Calculated properties

PBE+D3(BJ) predicts that 1T-TiTe2 [P-3m1] (remark: without LO-TO splitting) has a highest optical phonon frequency at Γ of 282 cm⁻¹.
DFT-HSE06 predicts that Ba3SnTi2O9 [P4/mmm] (pressurized to 8 GPa) has a calculated minimum direct energy gap of 3.455 eV.
PET-OMat-S (machine-learned potential) gives Li2TaSbO6 [R3] a lowest optical phonon frequency at Γ (imaginary shown as negative) of 151.4 cm⁻¹.
DFT-PBEsol gives tetragonal BaFe2As2 [I4/mmm] (+1.6% strain along the [001] axis, no transverse cell relaxation) a DOS near E_F (about ±0.2 eV) of 0.654 states/eV per atom, an energy relative to the unstrained structure of 1.476 meV per atom and a uniaxial tensile stress (negative in compression) of 1.494 GPa.
DFT-r2SCAN gives Pt2Ni2SiGe3 [Pm] (biaxially strained by +3% in the (010) plane, cell otherwise fixed) a nearest-neighbor distance averaged over all atoms of 2.425 Å, a shortest bond length from Si to its first coordination sphere of 2.345 Å and a longest Si bond length in the first coordination shell of 2.969 Å.
B3LYP predicts that Au4NF [P-43m] (pressurized to 10 GPa) has a calculated minimum direct energy gap of 1.267 eV.
SevenNet-0 (machine-learned potential) predicts that MnSiO4 [Cmmm] (+1% biaxial strain in the (001) plane, other dimensions held) has an energy relative to the unstrained structure of 2.594 meV per atom and a mean biaxial stress (tension positive) of 4.552 GPa.
Experiment gives unstrained WSe2 (P63/mmc) a highest zone-centre phonon of 310 cm⁻¹ (resonant Raman scattering). PBE+D3(BJ) predicts that 2H-WSe2 [P63/mmc] (biaxially strained by +1% in the (0001) plane, cell otherwise fixed) (remark: without LO-TO splitting) has a highest optical phonon frequency at Γ of 302 cm⁻¹.
PET-OMat-S (machine-learned potential) predicts that Na12Au2CuAgO8 [Amm2] (-1% equibiaxial strain in (001)) has a cell volume per atom of 18.0 Å3/atom.
DFT-r2SCAN predicts that BaPbZr2O6 [Pmm2] has a calculated minimum direct energy gap of 4.086 eV.
DFT-PBE predicts that In2GaAs2Sb [P-3m1] has an elastic stiffness constant C33 of 77.40 GPa, an elastic stiffness constant C44 of 29.99 GPa, a Poisson's ratio (Voigt–Reuss–Hill average) of 0.351, a longitudinal sound velocity v_l (polycrystalline) of 3.529 km/s, a transverse elastic wave velocity in the polycrystal of 1.689 km/s and a Debye temperature Θ_D from the average sound velocity of 196.0 K.
DFT-PBEsol gives Mn4InAlC2 [P-6m2] a DOS near E_F (about ±0.2 eV) of 0.675 states/eV per atom, a spin polarization around the Fermi energy of -14.12 % and a maximum atom-resolved spin moment of 1.906 Bohr magnetons.
DFT-r2SCAN gives Y2InGaO6 [P-6m2] (ε_[1-100] = +2%, uniaxial) an average electron effective mass of 0.40 m₀.
Experimentally, unstrained BN (F-43m) has a volume of 5.91 Å³/atom (diffraction). DFT-r2SCAN gives w-BN (ε_[0001] = +1%, uniaxial) a cell volume per atom of 6.0 Å3/atom.
DFT-r2SCAN predicts that WMoN2 [P-3m1] (+3% equibiaxial strain in (11-20)) has a cell parameter a of 2.897 Å, a unit cell dimension c of 17.73 Å, a crystal density of 12.22 g/cm^3, a nearest-neighbor distance averaged over all atoms of 2.196 Å, a shortest bond length from N to its first coordination sphere of 2.185 Å and a longest N bond length in the first coordination shell of 2.258 Å.
Experiment gives Al (Fm-3m) a volume of 16.41 Å³/atom (diffraction). RPBE gives hexagonal close-packed Al a cell volume per atom of 16.8 Å3/atom.